| crystal | space group | system | lab value | theory | remark | result |
|---|---|---|---|---|---|---|
| CrRbSe2 | R-3m | spins up-up-down-down | - | HSE | - | largest spin moment on one atom 3.102 μB |
| TiMgN2 | R-3m | - | - | r²SCAN | - | mean electron effective mass 0.46 m_e |
| GaAgAu4 | Cmmm | on the lattice of Au4CuGa | - | HSE12 | doubtful: it relaxed to a cell whose proportions differ from the given one's by over 8% | calculated band gap 0.00 eV |
| T′-phase CuLa2O4 | - | - | CuLa2O4 (Cmce): volume = 13.58 Å³/atom (diffraction) | r²SCAN | - | volume 14.4 Å³/atom |
| MgSe2 | Pnnm | - | - | CAM-B3LYP | - | calculated smallest direct gap 5.233 eV |
| C4H10F4GeS2 | P21/c | at 1.5 GPa | C4H10F4GeS2 (P21/c) at ambient pressure: volume = 10.28 Å³/atom (120 K, diffraction) | SevenNet-0+D3(BJ) (machine-learned potential) | - | volume 9.2 Å³/atom |
| Zn2Mg2HgSeTe4 | Cm | - | - | optPBE-vdW | doubtful: it includes the strain energy of another functional's geometry | formation energy -0.60 eV/atom |
| Ir6Hf3TiY2 | Immm | - | - | r²SCAN | - | density 14.96 g/cm³; mean distance to the nearest neighbour 2.759 Å; lattice constant a 4.467 Å; lattice constant b 7.138 Å; lattice constant c 13.33 Å; mean distance from the Ti site to its 8 nearest neighbours 2.704 Å |
| CoZnSe2 | P-4m2 | - | - | HSE | not the ground state | largest spin moment on one atom 2.589 μB |
| Ta5C3P2 | R-3m | - | - | vdW-DF3-opt1 | - | density of states within about 0.2 eV of the Fermi level 0.281 states/eV per atom |
| GaAgO2 | P3m1 | - | GaAgO2 (Pna21): volume = 13.59 Å³/atom (293 K, diffraction) | MACE-MPA-0 (machine-learned potential) | - | volume 12.2 Å³/atom |
| Sn2CdMgSb4 | I-4 | - | - | PET-OMAD-S (machine-learned potential) | - | formation energy -0.05 eV/atom |
| CrLaSi | P4/nmm | - | - | BLYP | - | net magnetic moment 0.81 μB/atom |
| OsNa3S4 | I4/mmm | - | - | TASK | - | calculated band gap 0.00 eV |
| TiAg2F6 | P-31m | - | - | DD-PBE0 | - | calculated band gap 5.55 eV |
| AlInCoSe4 | I-4 | - | - | SevenNet-0 (machine-learned potential) | - | lowest optical phonon at the zone centre (negative if imaginary) 60.17 cm⁻¹ |